{"formula": "NaCl-type NaBr", "measured": "band gap 7.5 eV (rock-salt, approximate)", "xc": "hybrid DFT (HSE06)", "theoretical band gap [eV]": 5.28}
{"formula": "NbC", "sg": "F-43m, #216", "measured": "NbC (phase not stated): band gap 0 eV (a metal, no gap)", "xc": "rev-vdW-DF2", "theoretical band gap [eV]": 0.00}
{"formula": "Sn2S3Se", "sg": "Pm, #6", "case": "2D form, 1-layer-thick film", "xc": "vdW-DF-cx", "theoretical band gap [eV]": 1.07}
{"formula": "Cd2MgO3", "sg": "P3m1, #156", "case": "(11-20) facet, 3.5 Å thick film", "xc": "hybrid DFT (HSE06)", "theoretical band gap [eV]": 3.07}
{"formula": "MoWS2Se2", "sg": "Pm, #6", "measured": "MoWS2Se2 (alloy, P63/mmc): optical gap 1.74 eV (nanostructure, UV-Vis absorbance)", "xc": "HSE06@PBE", "theoretical band gap [eV]": 1.39}
{"formula": "Cu2O", "sg": "Pn-3m, #224", "case": "(111) facet, 7.3 Å thick film", "measured": "bulk Cu2O (cuprite, Pn-3m): band gap 2.1 eV", "xc": "DFT (PBEsol)", "theoretical band gap [eV]": 0.60}
{"formula": "Ge2HfSiN4O2", "sg": "P1", "xc": "DFT (PBEsol)", "theoretical band gap [eV]": 2.75}
{"formula": "willemite-II Si3N4", "sg": "I-43d", "measured": "Si3N4 (amorphous): band gap 5.0 eV (298 K)", "xc": "DFT (PBE)", "theoretical band gap [eV]": 4.11}
{"formula": "FeAl", "sg": "Pm-3m, #221", "case": "(110) facet, 4.0 Å thick film", "measured": "bulk FeAl (Pm-3m): band gap 0 eV (metallic, no gap)", "xc": "DFT-LDA", "theoretical band gap [eV]": 0.00}
{"formula": "wurtzite BN", "case": "(11-20) facet, 5.1 Å thick film", "measured": "bulk BN (phase not stated): band gap 5.8 eV (298 K)", "xc": "hybrid DFT (HSE06)", "theoretical band gap [eV]": 5.38}
{"formula": "InGa3AlP5", "sg": "R3m", "case": "(11-20) surface, 5.9 Å film", "xc": "DFT (PBEsol)", "theoretical band gap [eV]": 0.41}
{"formula": "MoGeSi", "sg": "I4mm, #107", "case": "(110) facet, 11.4 Å thick film", "xc": "WC", "theoretical band gap [eV]": 0.00}